KH2PO3S (No. 8), (100)-plane biaxial strain: +2% by PET-OMat-S+D3(BJ) (machine-learned potential) -> volume 14.4 A^3/atom; vs lab value: unstrained KH2PO3S (Cm): volume = 14.40 Å³/atom (293 K, diffraction)
MoNi3 (Pmmn) by PET-OMat-S (machine-learned potential) -> volume 11.8 A^3/atom; vs lab value: volume = 11.90 Å³/atom (diffraction)
stannous chloride (No. 164) by vdW-DF-cx+U -> volume 29.9 A^3/atom; vs lab value: SnCl2 (Pnma): volume = 26.49 Å³/atom (diffraction)
titanium aluminide (No. 166) by DFT-LDA -> volume 15.7 A^3/atom
In3Ga2AlSb6 (No. 8) by PET-OMAD-S (machine-learned potential) -> volume 31.6 A^3/atom
Zr3SnO8 (No. 148) by rigid-ion Morse (force field) -> volume 11.5 A^3/atom
MgZn4CdO6 (No. 156), (0001)-plane biaxial strain: +1.6% by DFT (PBE) -> volume 13.2 A^3/atom
Cu3Ni2 (No. 123) by vdW-DF-cx -> volume 11.0 A^3/atom
orthorhombic chromium monoboride, uniaxial strain ∥ [010]: +2% by DFT (PBEsol) -> volume 8.2 A^3/atom; vs lab value: unstrained CrB (Cmcm): volume = 8.55 Å³/atom (diffraction)
eta2-AlCu (C2/m), +1.6% biaxial strain in the (100) plane by DFT (PBE) -> volume 14.4 A^3/atom; vs lab value: unstrained AlCu (C2/m): volume = 14.03 Å³/atom (diffraction)
Rb2KNiO3 (No. 14) by PBE+U -> volume 19.8 A^3/atom
Ca3AsSb (No. 221) by AM05 -> volume 32.1 A^3/atom